First-principles data

| crystal | space group | case | measured | method | result |
|---|---|---|---|---|---|
| Cd2CaSb2 | #164 | at a pressure of 6 GPa | Cd2CaSb2 (P-3m1) at ambient pressure: a = 4.649, c = 7.597 Å (diffraction) | r2SCAN | cell length a 4.536 Å; unit-cell edge length c 7.293 Å; theoretical density 6.496 g/cm^3; mean NN distance 2.872 Å; shortest center-to-vertex distance in the Cd coordination polyhedron 2.813 Å; maximum first-shell bond length around cadmium 3.225 Å |
| Li2Cs2SSe | #99 | - | - | CAM-B3LYP | calculated minimum vertical band gap 6.212 eV |
| Sc2LaH3At6 | #8 | - | - | BEEF-vdW | calculated minimum vertical band gap 2.185 eV |
| Hf2BiNaO6 | #44 | uniaxial strain ε = -2% along [001] | - | HISS+SOC | calculated minimum vertical band gap 4.601 eV; E(ε) − E(0) 3.061 meV atom⁻¹; σ_uniaxial (tensile > 0) -3.642 GPa |